G0W0@r2SCAN, before the exciton run on Ba3V4O13 (C2/c, monoclinic) finished: calculated G₀W₀ quasiparticle gap (excitonic effects neglected) = 5.47 eV
r2SCAN meta-GGA run on Mn5Si3-type Y5Si3, (0001) face finished: surface formation energy = 1.18 J/m2
r2SCAN+rVV10 run on Cs8K8Pb15AuCl48 (P1, triclinic) finished: cell volume per atom = 32.7 A^3/atom
HSE06 hybrid DFT run on Ag2In2Te3S (C2, monoclinic) finished: calculated energy band gap = 1.02 eV
the study of doping limits (r2SCAN, against HSE06's band edges) run on Zn2TaN3 (Cmc2_1, orthorhombic) finished: n-type doping limit below the conduction band minimum = 0.30 eV, p-type pinning energy relative to the VBM = 1.26 eV, higher of the two doping limits, each measured into the gap from its band edge = 1.26 eV
r2SCAN+rVV10 run on KGaH4P4O14 (P-1) finished: bulk elastic modulus = 43 GPa
r2SCAN meta-GGA run on Mg8Au6Zn (R-3, rhombohedral), neutral missing Mg atom, Mg-rich limit finished: E_form = 1.70 eV
HSE06 hybrid DFT run on Ag2Ga2Se3S (C2) finished: calculated energy band gap = 1.59 eV
HSE06 hybrid DFT run on BaPt2S3 (P4_12_12, tetragonal) finished: calculated energy band gap = 2.07 eV
r2SCAN+rVV10 run on LaInO (P4/nmm, tetragonal) finished: density ρ = 6.11 g/cm³, E_coh = 5.49 eV/atom, Fermi-level density of states = 0.452 per eV per atom
r2SCAN meta-GGA run on La16NiSi11 (P-4, tetragonal) finished: net magnetization = 0.00 Bohr magnetons per atom
r2SCAN meta-GGA run on Mg3BN3 (P63/mmc), neutral B vacancy finished: M_tot(with vacancy) − M_tot(pristine) = 1 μB
r2SCAN meta-GGA run on LiAlO2 (lithium aluminium oxide) (I-42d, tetragonal), (110) face finished: surface formation energy = 1.82 J/m2
r2SCAN meta-GGA run on Mg2TiIr3 (P-3m1, trigonal) finished: G-modulus = 98 GPa, tensile modulus = 252 GPa
HSE06, as a correction to r2SCAN+rVV10 run on AlSe (aluminium monoselenide) (P6_3/mmc, hexagonal), (0001) face finished: HSE06 ionization potential = 5.60 eV, E_vac − E_C (HSE06) = 3.98 eV
r2SCAN meta-GGA run on Tb4Zn5Ge6 (Cmc2_1, orthorhombic) finished: bulk elastic modulus = 78 GPa
an estimate of Ce³⁺'s light (r2SCAN+U ΔSCF and a learned potential's force constants, scaled to measurement) run on CaAl2O4 (calcium monoaluminate) (P2_1/m, monoclinic) finished: estimated E_em (Ce³⁺, 5d→4f) = 3.03 eV
HSE06, on the structure from r2SCAN+rVV10 run on Pb2ZnO2Cl2 (C2/m, monoclinic) finished: ion-clamped dielectric constant from the HSE06 hybrid functional = 4.53
r2SCAN meta-GGA run on Cu4GaAl3(SO4)8 (C2/m, monoclinic), (20-1) face finished: ionization potential (IP) = 5.46 eV
HSE06 hybrid DFT run on MgZnO2 (Pna2_1, orthorhombic) finished: calculated direct band gap = 3.87 eV, density ρ = 4.26 g/cm³, decomposition energy (negative if stable) = 40 meV atom⁻¹ [observed: MgZnO2 (alloy, P63mc): band gap = 4.5 eV (film)]
r2SCAN meta-GGA run on Hf2CoCuGe2 (P3m1) finished: E_f = -0.58 eV/atom
r2SCAN meta-GGA run on Nd2Ga2Te (R-3m) (remark: 4f moments left out) finished: net magnetization = 0.00 Bohr magnetons per atom
r2SCAN meta-GGA run on FeB-type hafnium monosilicide finished: area-weighted mean surface energy from the Wulff construction = 1.811 J/m2, Wulff area fraction of the main facet family = 38 %, flatness of the minimum-surface-energy crystal shape = 1.04, particle elongation (Gibbs–Wulff construction) = 1.18, sphericity of the Wulff shape = 0.92, energy of formation of a 5 nm nanocrystal = -0.608 eV/atom
r2SCAN+rVV10 run on La3Si2O (P-1, triclinic), (101) face finished: WF = 2.57 eV